Relaxed structures from a DFT study of Mo on Mg's site in MgAl2O4 (Fd-3m)

They can include metastable forms and reference structures, such as a clean host or a free molecule. Learned potentials proposed many of the starting structures, and made any amorphous part.

A periodic cell (Al24Mg11MoO48, atomic moments summing to 3.5 μB), relaxed in r2SCAN with forces of up to 0.35 eV/Å left:
84
Lattice="-8.0847 -4.0424 4.0424 -4.0424 4.0424 8.0847 -4.0424 8.0847 -4.0424" pbc="T T T"
Al -4.052 6.075 -2.007
O -5.967 6.171 -1.898
O -9.885 3.929 -0.221
O -4.155 6.172 -0.09
O -5.986 7.969 -0.067
Al -2.089 2.018 -0.038
Al -8.031 4.044 -0.022
Al -6.058 6.068 0.012
O -3.964 1.895 0.103
O -6.148 4.154 0.112
O -7.956 5.952 0.129
Mg -7.066 1.004 1
Mo -11.104 5.116 0.997
Mg -7.083 9.109 1.022
O -3.964 0.091 1.915
O -10.221 1.939 1.901
O -2.157 1.902 1.895
O -7.947 4.151 1.91
O -6.146 5.944 1.925
Al -2.073 -0.007 2.047
Al -4.058 2.005 2.018
Al -6.054 4.028 2.022
Al -10.083 8.099 2.038
O -8.209 -0.102 2.105
O -5.957 2.116 2.129
O -4.154 3.913 2.123
Al -8.019 6.068 2.058
O -8.175 7.989 2.147
O -12.344 3.929 2.237
O -9.861 6.18 2.262
Mg -5.073 -1.051 3.045
Mg -9.102 3.056 3.02
Mg -5.056 7.086 3.037
O -8.33 -1.913 3.794
O -10.018 -0.102 3.914
O -4.159 2.115 3.924
O -5.952 3.914 3.928
O -9.975 7.989 3.947
Al -8.105 0.011 4.016
Al -6.067 2.009 4.038
Al -4.042 4.021 4.024
O -8.143 6.199 3.979
O -7.98 1.911 4.145
Al -12.145 4.043 4.089
Al -10.064 6.068 4.104
Al -8.07 8.105 4.052
O -6.165 8.221 4.143
O -6.184 0.088 4.159
O -10.213 4.151 4.175
O -11.993 5.953 4.163
O -7.963 10.028 4.16
Mg -7.075 5.021 5.049
Mg -11.101 9.109 5.039
Mg -11.123 1.003 5.056
O -7.962 0.082 5.937
O -3.927 4.144 5.92
O -6.17 1.913 5.954
O -12.01 4.155 5.973
O -10.198 5.944 5.976
Al -6.076 8.101 6.047
O -7.979 8.221 5.957
Al -8.085 2.009 6.056
Al -10.101 4.028 6.068
Al -12.111 6.069 6.063
O -6.002 6.194 6.121
O -12.191 7.969 6.137
O -9.994 2.115 6.165
O -8.195 3.914 6.171
O -14.02 6.172 6.155
Mg -9.082 -1.047 7.054
Mg -5.044 3.057 7.08
Mg -9.085 7.085 7.066
O -8.2 2.114 7.964
O -10.001 3.914 7.968
O -12.213 6.172 7.966
Al -10.106 2.007 8.064
Al -8.099 4.02 8.083
Al -14.13 6.073 8.07
O -10.21 0.093 8.161
O -12.021 1.896 8.158
O -6.204 4.143 8.197
Al -10.077 -0.005 10.049
O -10.228 1.903 9.963
Al -12.161 2.018 10.034

A periodic cell (Al24Mg11MoO48, charge -3, atomic moments summing to 2.6 μB), relaxed in r2SCAN with forces of up to 0.13 eV/Å left:
84
Lattice="-8.0847 -4.0424 4.0424 -4.0424 4.0424 8.0847 -4.0424 8.0847 -4.0424" pbc="T T T"
Al -4.031 6.091 -2.005
Al -6.137 8.029 -1.983
O -5.975 6.124 -1.856
O -9.949 3.867 -0.173
O -4.145 6.162 -0.071
O -5.972 7.967 -0.073
Al -2.047 1.918 0.014
Al -8.114 4.064 -0.004
Al -6.06 6.063 0.016
O -3.995 1.868 0.111
O -6.181 4.15 0.117
O -7.941 5.968 0.132
Mo -11.28 5.653 0.839
Mg -7.089 0.979 1.043
Mg -7.095 9.153 0.974
O -2.275 1.819 1.932
O -10.177 1.895 1.945
O -7.973 4.181 1.922
O -6.161 5.964 1.926
O -4.119 0.05 1.995
Al -4.118 1.952 2.017
Al -6.073 4.047 2.007
Al -8.059 6.112 2.041
O -8.171 -0.189 2.141
Al -10.071 -0.017 2.053
O -6.003 2.157 2.127
O -4.176 3.92 2.058
Al -10.027 8.23 2.096
O -12.294 3.871 2.173
O -8.109 8.048 2.193
O -9.87 6.307 2.252
Mg -9.094 3.06 3.029
Mg -5.046 7.093 3.035
Mg -5.298 -1.134 3.177
O -8.605 -2.9 3.511
O -4.148 2.152 3.861
O -5.94 3.973 3.893
Al -3.952 4 3.926
O -9.985 -0.184 3.951
Al -12.126 4.066 4.009
O -8.147 6.214 3.976
O -9.929 8.047 4.014
Al -6.032 2.117 4.094
Al -10.082 6.112 4.064
Al -8.039 8.125 4.083
Al -7.958 -0.05 4.174
O -7.95 1.955 4.175
O -10.199 4.182 4.151
O -11.99 5.969 4.182
O -6.134 8.23 4.168
O -7.942 10.023 4.179
O -5.997 0.329 4.27
Mg -11.081 0.981 5.036
Mg -7.08 5.033 5.043
Mg -11.146 9.152 5.027
O -3.804 3.957 5.715
O -12.005 4.15 5.942
O -6.1 2.111 6.022
O -10.196 5.964 5.962
Al -14.106 8.026 5.985
O -7.955 8.231 5.988
O -7.851 0.333 6.129
Al -8.028 2.119 6.093
O -9.996 2.157 6.122
Al -10.116 4.048 6.051
O -13.978 6.122 6.146
Al -12.105 6.063 6.063
O -6.048 6.23 6.075
O -8.229 3.973 6.183
O -12.195 7.968 6.15
Mg -8.94 -1.141 6.813
Mg -9.086 7.092 7.077
Mg -4.942 3.272 7.179
O -10.064 3.92 7.949
O -10.125 0.05 8.005
Al -10.105 1.953 8.008
O -8.261 2.154 7.978
O -12.192 6.16 7.977
O -12.012 1.867 8.125
Al -14.127 6.089 8.09
Al -8.194 4.003 8.169
O -6.404 3.96 8.318
O -10.198 1.82 9.857
Al -12.118 1.916 10.065
